Calculated properties

HSE gives CrPd<sub>5</sub>Cu<sub>2</sub> (I4/mmm, #139) (remark: not the ground state; doubtful: the cell isn't fully relaxed) a formation energy from the elements of -0.2 eV per atom.
r2SCAN+D3(BJ) gives KOsOBr4 (C2/m) a computed E<sub>g</sub> of 0.0 eV.
r²SCAN gives TiFeCo<sub>4</sub> (F-43m, #216) (remark: doubtful) an electronic density of states near the Fermi level (within about 0.2 eV) of 0.861 states/eV per atom, a spin polarisation in the vicinity of the Fermi level of -46.39 % and a maximum spin magnetic moment on a single atom of 3.104 Bohr magnetons.
GGA-PBEsol predicts that MgNi<sub>6</sub>Ga (P4/mmm, #123) has a V/N of 11 Å^3/atom.
MN12-SX predicts that P (Pm-3m) has a computed E<sub>g</sub> of 0.0 eV. As measured, P (black phosphorus (orthorhombic), Cmce) has a band gap of 0.33 eV (4.4 K, scanning tunneling spectroscopy).
HSE predicts that Cd5Se4Te (R3m) (+1% biaxial strain in the (11-20) plane) has an a-axis lattice constant of 4.426 Å, a lattice parameter c of 54.52 Å, a D<sub>calc</sub> of 5.470 g/cm³, a mean nearest-neighbour distance of 2.687 Å, a minimum first-shell distance around Se of 2.666 Å and a longest Se bond length in the first coordination shell of 2.695 Å.
r²SCAN predicts that Ti<sub>2</sub>V<sub>3</sub>N<sub>5</sub> (P-6m2, #187) (remark: doubtful) has a V/N of 9 Å^3/atom.
r²SCAN gives InGa<sub>5</sub>BSb<sub>7</sub> (R3m, #160) a V/N of 28 Å^3/atom.
PET-OMat-S (machine-learned potential) gives V<sub>5</sub>W<sub>4</sub> (P-3m1, #164) a Voigt–Reuss–Hill shear modulus of 53.33 GPa, a Young's modulus (Voigt–Reuss–Hill average) of 148.3 GPa, an elastic stiffness coefficient c<sub>11</sub> of 292.8 GPa, an elastic stiffness coefficient c<sub>12</sub> of 184.3 GPa, an elastic stiffness coefficient c<sub>13</sub> of 198.4 GPa and an elastic stiffness coefficient c<sub>33</sub> of 287.1 GPa.
PET-OMAD-S (machine-learned potential) gives Ta<sub>5</sub>Se<sub>4</sub> (I4/m, #87) a formation energy from the elements of -0.6 eV per atom.
HSE06@PBE gives ordered Sn<sub>0.125</sub>Si<sub>0.875</sub> (I-42m, #121) (in the GeSi<sub>7</sub> lattice) a computed minimum direct band gap of 1.063 eV.
HSE gives cubic perovskite BaMoO3 (Pm-3m) a ν (Hill average) of 0.275, a polycrystalline longitudinal sound velocity of 6.913 km/s, a speed of sound (shear waves, polycrystal) of 3.852 km/s and a θ<sub>D</sub> from the mean sound velocity of 544.1 K.
r2SCAN+rVV10 predicts that C<sub>10</sub>H<sub>10</sub>I<sub>2</sub>N<sub>2</sub>Pd (C2/m, #12) (remark: doubtful) has a hole effective mass m<sub>h</sub>* harmonically averaged over directions of 2.462 m_0.
AM05 gives PdPt<sub>3</sub>Si<sub>4</sub> (P-1, #2) an electronic density of states near the Fermi level (within about 0.4 eV) of 0.250 states/eV per atom.
LAK predicts that CSi5 (P3m1) (remark: doubtful: it includes the strain energy of another functional's geometry) has a formation energy from the elements of 0.3 eV per atom.
HSE predicts that NaBaLaBr<sub>6</sub> (P3, #143) (biaxial ε<sub>∥</sub> = -1%, (0001) plane) (remark: doubtful: the differences between the cells may be largely numerical noise or rounding) has an electron effective mass m* of 1.32 m_0.
HSE gives UPd4Sn (F-43m) (remark: doubtful) a formation energy from the elements of -0.6 eV per atom.
r²SCAN gives MgZn4Se4Te (Imm2) (-2.4% biaxial strain in the (001) plane) a total energy per atom referenced to zero strain of 6.789 meV per atom and an average in-plane stress (tensile positive) of -1.883 GPa.
HSE predicts that Mo4Ru6CoNi (Cm) has an electronic density of states near the Fermi level (within about 0.4 eV) of 0.726 states/eV per atom.
PBEsol+D3 predicts that C<sub>18</sub>H<sub>16</sub>S<sub>2</sub> (P2<sub>1</sub>/c, #14) has a computed minimum direct band gap of 2.675 eV.
r²SCAN predicts that AgMnS<sub>2</sub> (P6<sub>3</sub>/mmc, #194) (remark: doubtful: it relaxed to a cell whose proportions differ from the given one's by over 8%) has a reflectance (589 nm) of 25.86 %, an optical constant n at 589 nm of 2.816, an optical extinction coefficient at a wavelength of 589 nm of 0.795, an optical constant n at 193 nm of 1.154 and an optical extinction coefficient at a wavelength of 193 nm of 1.175.
DFT-LDA predicts that NiRhF<sub>6</sub> (P-3, #147) (remark: doubtful: it includes the strain energy of another functional's geometry) has an energy relative to the R-3 ordering of 11.52 meV per atom.
GGA-PBEsol gives CuFeBr<sub>2</sub>I<sub>2</sub> (C2, #5) a formation energy from the elements of -0.4 eV per atom.
AM05 gives Pd<sub>2</sub>AgCu<sub>2</sub>In (P-6m2, #187) (remark: doubtful: it includes the strain energy of another functional's geometry) a formation energy from the elements of -0.1 eV per atom.
GGA-PBEsol gives EuPo (Fm-3m, #225) a magnetic moment per atom of 3.5 μB/atom.
MS0 gives LiYNiSn (F-43m, #216) a hole effective mass m<sub>h</sub>* harmonically averaged over directions of 0.286 m_0.
TASK gives K2AgF3 (P-3m1) a computed E<sub>g</sub> of 3.9 eV.
MACE-MPA-0+D3(BJ) (machine-learned potential) gives LiPO<sub>2</sub> (P2<sub>1</sub>/m, #11) a formation energy from the elements of -1.9 eV per atom.
MS-PBEl gives Ta<sub>3</sub>Ru<sub>3</sub>Pd<sub>2</sub> (Pmmm, #47) (biaxial ε<sub>∥</sub> = -1.5%, (100) plane) an electronic density of states near the Fermi level (within about 0.2 eV) of 0.701 states/eV per atom.
DFT-LDA gives TiCoGe (P-62m, #189) (under 10 GPa) a magnetic moment per atom of 0.0 μB/atom.
SevenNet-0 (machine-learned potential) predicts that PdInF<sub>6</sub> (P-1, #2) (-1.2% [100] uniaxial strain) has a V/N of 14 Å^3/atom.
HSE gives BaCa<sub>2</sub>GaO<sub>4</sub>F (I4/mcm, #140) a V/N of 14 Å^3/atom.